lanthanum disilicide in #213 / DFT (r2SCAN) / volume 22.2 Å³ per atom
HfTiCN in #123 / DFT-PBEsol / second-order elastic constant C13 107.2 GPa / second-order elastic constant C33 569.1 GPa / second-order elastic constant C44 173.6 GPa / unscreened plasma energy averaged over polarisation directions 5.953 eV / basal-plane Drude plasma energy ħω_p 5.883 eV / Drude ħω_p (c-axis component) 6.091 eV
InGaNAs in #156 / DFT-PBE / calculated density 5.750 g/cm³ / average distance from each atom to its closest neighbor 2.277 Å / lattice constant a 3.713 Å / c-axis length 6.613 Å / average N-site bond length (4 nearest neighbors) 2.193 Å
CuScPCl in #160 / DFT (LDA) / total magnetic moment per atom 0.00 μB per atom
niobium arsenide in #109, +1.2% isotropic strain within the (001) plane / DFT-PBEsol / volume 17.3 Å³ per atom; vs experiment: unstrained NbAs (I41md): volume 17.39 Å³/atom (diffraction)
In3GaTe2Se2 in P3m1, -2.4% biaxial strain in the (0001) plane / r2SCAN+rVV10 / volume 30.2 Å³ per atom
Ba3ZrSn2O9 in Cmmm / DFT-PBE (remark: doubtful: it includes the strain energy of another functional's geometry) / E_f -2.55 eV per atom
MnFeNi2 in P4mm / DFT-PBE / volume 11.0 Å³ per atom